DFT results

Within PW91, the (10-10) surface of InGa5N6 (P31m) (14.6 Å film) is found to have a calculated smallest direct gap of 1.566 eV. rhombohedral SbI3 was studied in PBE+D3(BJ), where its calculated smallest direct gap equals 2.010 eV. Measurements on it find a band gap of 2.2 eV. Within HSE06@PBE, the (11-20) surface of MgPbSSe (R3m) (4.0 Å film) is found to have a calculated smallest direct gap of 3.459 eV. Within GGA-PBE, rhombohedral Na3LiI4 (R-3m, no. 166) is found to have a calculated smallest direct gap of 3.671 eV. Within PBE+D3(BJ), a 2D sheet of monoclinic TaWS4 (Cm, no. 8) (1 layer) (remark: doubtful: the gap is so narrow that the bands may be crossed or inverted) is found to have a calculated smallest direct gap of 0.238 eV. Within HSE06@PBE, a vacancy-ordered double perovskite Cs2SnBr6(111) slab (6.2 Å film) is found to have a calculated smallest direct gap of 2.928 eV. Within PBE0@PBE, Ca2OsH6 (Fm-3m) is found to have a calculated smallest direct gap of 4.861 eV. Within HSE, monoclinic In3GaTe2Se2 (Cm, no. 8) is found to have a calculated smallest direct gap of 0.644 eV. A (100)-cut slab of SiO2 (about 8 Å thick) was studied in r²SCAN, where its calculated smallest direct gap equals 5.440 eV. The (001) surface of TiO2 (Pnma) (9.0 Å film) was studied in GGA-PBEsol, where its calculated smallest direct gap equals 2.820 eV. Measurements on bulk TiO2 (anatase, I41/amd) find a smallest direct gap of 3.5 eV. Within GGA-PBEsol, the (110) surface of HfZrO4 (I41/a) (7.1 Å film) is found to have a calculated smallest direct gap of 3.614 eV. Within HSE, CsCl-type RbBr is found to have a calculated smallest direct gap of 5.570 eV. As measured, RbBr (rock salt, Fm-3m) has a band gap of 7.2 eV (mostly low-temperature values). A 2D sheet of hexagonal BN (P-6m2, no. 187) (2 layers) was studied in HSE, where its calculated smallest direct gap equals 5.924 eV. Experiment gives BN (hexagonal (layered), P63/mmc) a smallest direct gap of 6.42 eV (film, 300 K, photocurrent excitation spectroscopy). Within HSE06@PBE, zinc blende GaN is found to have a calculated smallest direct gap of 2.743 eV. In experiments on GaN (F-43m), the band gap is 3.24 eV (zincblende, 300 K, direct). Within GGA-PBE, trigonal AlGaN2 (P3m1, no. 156) is found to have a calculated smallest direct gap of 2.982 eV. trigonal AlBNP (P3m1, no. 156) was studied in GGA-PBEsol, where its calculated smallest direct gap equals 1.210 eV. Within GGA-PBE, orthorhombic BiAuO3 (Ama2, no. 40) is found to have a calculated smallest direct gap of 1.167 eV. Within HSEsol, the (11-20) surface of SrGeTeS6 (P312) (6.3 Å film) (remark: doubtful: the cells may differ in a second way, such as a distortion that only some of them made, so their differences needn't come from the stated change) is found to have a calculated smallest direct gap of 2.678 eV. Within GGA-PBEsol, a trigonal Zn2SeTe(11-20) slab (P3m1, no. 156) (8.3 Å film) is found to have a calculated smallest direct gap of 1.939 eV. In experiments on bulk ZnSe0.5Te0.5 (alloy, F-43m), the band gap is 2.12 eV. Within LDA, 3R-MoSe2 (R3m) is found to have a calculated smallest direct gap of 1.522 eV. As measured, MoSe2 (2H, P63/mmc) has a smallest direct gap of 1.69 eV (single crystal, 77 K, A exciton series limit, E perpendicular to c, exciton absorption series). Within HSE06@PBE, the (110) surface of zinc-blende InP (F-43m) (12.5 Å film) is found to have a calculated smallest direct gap of 1.775 eV. In experiments on bulk InP (zinc blende, F-43m), the band gap is 1.34 eV (300 K). a monoclinic InGaAlN3(010) slab (Cm, no. 8) (14.7 Å film) was studied in LDA, where its calculated smallest direct gap equals 1.368 eV. Within PBE0@PBE, a 2D sheet of monoclinic BiSbSe2Te (C2/m, no. 12) (1 layer) is found to have a calculated smallest direct gap of 2.287 eV. As measured, bulk BiSbSe2Te (tetradymite solid solution, R-3m) has a band gap of 0.3 eV (77 K, scanning tunneling spectroscopy). A (11-20)-cut slab of YAlO3 (about 8 Å thick (on the ordered crystal's own axes), with Se for the outermost O) was studied in HSE06@PBE, where its calculated smallest direct gap equals 3.804 eV. orthorhombic ZnGeN2 (Pna21) was studied in HSE06@PBE, where its calculated smallest direct gap equals 2.933 eV. When it is measured, the band gap is 3.2 eV (powder, diffuse reflectance at room temperature). The (010) surface of marcasite-type FeSe2 (Pnnm) (8.7 Å film) was studied in HSEsol (remark: doubtful), where its calculated smallest direct gap equals 1.048 eV. A (10-10) film of ZnO (about 11 Å thick, with Mg for the outermost Zn) was studied in optB88-vdW, where its calculated smallest direct gap equals 1.376 eV. trigonal InGaAlP3 (P3m1, no. 156) was studied in r²SCAN, where its calculated smallest direct gap equals 1.569 eV. Within r²SCAN, the (010) surface of CdZnSSe (Pmc21) (21.1 Å film) is found to have a calculated smallest direct gap of 1.738 eV. Measurements on Cd0.5Zn0.5S0.5Se0.5 (wurtzite, P63mc) find a band gap of 2.43 eV (film, 300 K, optical transmission). orthorhombic LaScO3 (Pnma) was studied in WC, where its calculated smallest direct gap equals 3.932 eV. In experiments on LaScO3 (Pnma), the band gap is 6.0 eV (onset of optical conductivity). an orthorhombic CsKTe3(110) slab (Cmc2_1, no. 36) (20.8 Å film) was studied in HSE06@PBE, where its calculated smallest direct gap equals 1.076 eV. Within GGA-PBEsol, an orthorhombic MgZn4S5(100) slab (Imm2, no. 44) (7.6 Å film) is found to have a calculated smallest direct gap of 2.630 eV.